Calculated properties

At the PBEsol+U+V level, MnB2O4 [I-4] shows a d share of the valence-band top by PBEsol+U+V of 27 %, a mean U by linear response of 6.11 eV and a mean V to the ligands by linear response of 0.71 eV.

According to HSE06+D3, TlBiO2 [P4mm] has a formation energy of -0.89 eV per atom.

At the r2SCAN+U level, NaGdTiGeO6 [Pc] shows a volume of 10.7 Å³ per atom.

At the DFT (HSE06) level, CdCl2-type CoCl2 [R-3m] shows a band gap of the HSE06 run from which G0W0 starts of 4.19 eV.

At the r2SCAN level, MgCoNi6H2 [Fm-3m] shows a largest atomic moment of 2.26 μB, a magnetisation of 0.57 T, a size of the spin polarisation at Fermi level of 80 % and a lead of parallel spins over the best other order of 138 meV per magnetic atom.

According to r2SCAN, LiLu3Mg2Ga3 [Amm2] has a volume of 20.7 Å³ per atom.

According to PBEsol, rock-salt thorium monoarsenide has a formation energy of -1.39 eV per atom.

Experimentally, SnCl2 (Pnma) has a bulk modulus of 31 GPa. According to r2SCAN+rVV10, PbCl2-type tin(II) chloride has a bulk modulus of 21 GPa.

In experiments on BaAlGeH (P3m1), the volume is 21.32 Å³/atom (300 K, diffraction). At the r2SCAN level, BaAlGeH [P3m1] shows a volume of 21.5 Å³ per atom.

At the r2SCAN+rVV10 level, iron(III) tantalate [P2/c] shows a density of 7.61 g/cm³, an energy above competing phases of 62 meV/atom and a cohesive energy of 6.60 eV/atom.

According to r2SCAN, Cr2Nb2Si2N7 [P-3m1] has a largest atomic moment of 2.35 μB, a magnetisation of 0.00 T, a size of the spin polarisation at Fermi level of 0.0 % and a lead of parallel spins over the best other order of -85 meV per magnetic atom.

According to r2SCAN, Rb5Co2S6 [C2/m] has a largest atomic moment of 2.64 μB, a magnetisation of 0.00 T and a lead of parallel spins over the best other order of -18 meV per magnetic atom.

At the r2SCAN+rVV10 level, MnVO3 [R-3] shows a formation energy of -2.44 eV per atom.

At the PBE level, CeCr2Si2C [P4/mmm] shows a magnetic moment of 0.00 μB per atom.

At the r2SCAN+rVV10 level, YHBr [R-3m] shows a magnetic moment of 0.00 μB per atom.

According to r2SCAN, MnPd3Al2 [P-3m1] has a magnetic moment of 0.00 μB per atom.

Experimentally, WO3 (P21/c) has a formation enthalpy of -842.9 kJ/mol. According to r2SCAN, pyrochlore-type tungsten(VI) oxide has a formation energy of -2.26 eV per atom.

At the HSE06 level, CsCuCd2Se3 [P4_2/mmc] shows a volume of 29.0 Å³ per atom.

According to r2SCAN, Fe3N2 [Pnma] has a density of 7.21 g/cm³, an energy above competing phases of 239 meV/atom, a cohesive energy of 4.59 eV/atom and a states at Fermi level of 0.55 per eV per atom.

At the r2SCAN level, LaIrH6 [F-43m] shows a density of 5.94 g/cm³, an energy above competing phases of -251 meV/atom and a cohesive energy of 3.73 eV/atom.

At the PBEsol level, NaTl3 [Pm-3m] shows a volume of 27.1 Å³ per atom.

According to DD-RSH-CAM, cubic lithium sulphide has a calculated excess of the least direct gap over the band gap by DD-RSH-CAM of 1.01 eV.

According to r2SCAN+rVV10, rubidium fluorosilicate [Fm-3m] has a volume of 15.9 Å³ per atom.

At the r2SCAN+rVV10 level, K4BaP2 [R-3m] shows a magnetic moment of 0.00 μB per atom.

Experimentally, AlTaO4 (alumotantite, Pbcn) has a density of 7.47 g/cm³. At the r2SCAN level, AlTaO4 [Pnc2] shows a density of 7.45 g/cm³, an energy above competing phases of 40 meV/atom and a cohesive energy of 6.99 eV/atom.

According to r2SCAN+rVV10, vacancy-ordered double perovskite rubidium hexabromostannate has an energy to give off solid Br of 0.98 eV per atom and a mass that the first step gives off as Br of 20.8 %.

At the r2SCAN+D3 with independent particles and HSE06's gap, at 589 nm level, Hg2I3Br [Pmm2] (gap: HSE06, wavelength: 589, thickness: 500) shows a refractive index at 589 nm of 2.57 and a birefringence at 589 nm of 0.168.

According to r2SCAN+rVV10, Fr2InBr5 [P4/mmm] has a density of 4.90 g/cm³ and an energy above competing phases of 26 meV/atom.

Measurements on TiFeSi (Ima2) find a volume of 13.23 Å³/atom (diffraction). At the PBE level, TiFeSi [P-62m] (ISPIN = 1) shows a volume of 13.0 Å³ per atom.

According to r2SCAN+U, Na3Cu3Mn2O10 [Cm] has a magnetic moment of 0.00 μB per atom.

In the lab, SrFeO3 (Pm-3m) shows a saturation moment per atom of 0.7 μB (in a saturating field, 4 K, pulsed-field magnetization along [111]). At the r2SCAN level, SrFeO3 [C2/m] shows a magnetic moment of 0.00 μB per atom.

According to r2SCAN+rVV10, Hf5Sn2Te3Se9 [Pm] has a volume of 28.3 Å³ per atom.